Computed values

[PBEsol] monoclinic LaScHf2O7 in C2, no. 5, +0.8% strain applied along the [010] axis: longest O bond length in the first coordination shell = 2.275 Å, mean lateral strain ε_lat = -0.152 %
[r2SCAN] LuNi2Si2 in I4/mmm, -3% biaxial strain in the (001) plane: lowest zone-centre optic mode frequency (negative when imaginary) = 147.3 cm-1
[HSE06@PBE] ordered Sb2Se1.5S1.5, two-dimensional crystal: computed energy gap = 1.86 eV
[PBE] trigonal SnCSi2O8 in P3, no. 143: electron effective mass m* = 0.82 m₀
[r2SCAN] tetragonal Sr2ZrTiO6 in I4/m, no. 87, +0.5% strain applied along the [001] axis (remark: without LO-TO splitting): ω_max(Γ) = 815 cm-1
[PET-MAD-S 1.6 (machine-learned potential)] rhombohedral InGaPAs in R3m, no. 160, ε_biax = +1.5% in the (0001) plane (remark: without LO-TO splitting): ω_max(Γ) = 316 cm-1
[PET-OMat-S (machine-learned potential)] IrRhCu6 in P-6m2, +1.6% biaxial strain in the (0001) plane: average volume per atom = 12.8 Å3/atom
[r2SCAN+D3(BJ)] tetragonal TeSe3 in P4/mmm, no. 123, +1.6% uniaxial deformation along [001], cell otherwise fixed (remark: doubtful): average Fermi velocity = 12.39 10⁵ m/s, strain energy = 1.741 meV/atom
[PBEsol] rhombohedral TiWVC2 in R3m, no. 160, ε_biax = +1.2% in the (0001) plane: DOS within ~0.2 eV of EF = 0.424 states/eV per atom, strain energy = 4.521 meV/atom, ⟨σ∥⟩ (tension positive) = 5.618 GPa
[MACE-MPA-0 (machine-learned potential)] ordered CuSe0.5Te0.5, two-dimensional crystal: ΔEf = -0.09 eV atom⁻¹
[PBEsol] trigonal Hf5MoC4 in P-3m1, no. 164, at 4 GPa: computed energy gap = 0.00 eV
[HSE06@PBE] tetragonal HfZrSi2O8 in I-4m2, no. 119: computed energy gap = 6.97 eV
[PBE+D3(BJ)] orthorhombic HfF2I2 in Cmmm, no. 65: a = 4.142 Å, lattice parameter b = 18.04 Å, unit-cell parameter c = 4.138 Å, ρ_calc = 5.052 g/cm³, mean nearest-neighbour distance = 2.334 Å, shortest F nearest-neighbour distance = 2.069 Å
[PBEsol] monoclinic InGa5N2As4 in Pm, no. 6: ρ_calc = 5.717 g/cm³, mean nearest-neighbour distance = 2.195 Å, a = 6.562 Å, lattice parameter b = 3.806 Å, unit-cell parameter c = 9.201 Å, conventional-cell β = 90.13 degrees
[r2SCAN+rVV10] CdCl2-type nickel(II) chloride in R-3m, no. 166, ε_biax = +1% in the (0001) plane: maximum local spin moment = 1.568 μB, strain energy = 1.285 meV/atom, ⟨σ∥⟩ (tension positive) = 1.250 GPa [expt.: unstrained NiCl2 (R-3m): ordered moment 2.11 μB (for Ni)]
[PBE+D3(BJ)] tetragonal mercuric fluoride in P4_2/mnm, no. 136: ΔEf = -1.39 eV atom⁻¹ [expt.: HgF2 (Fm-3m): formation enthalpy -400 kJ/mol (298 K)]